Benchmark for K3ReO2(CN)4 (P-1)

Volume
- calculated, DFT (r2SCAN): 19.15 Å³/atom
- calculated, r2SCAN+rVV10: 18.52 Å³/atom
- lab: 19.01 Å³/atom (diffraction)
- lab: 19.21 Å³/atom (diffraction)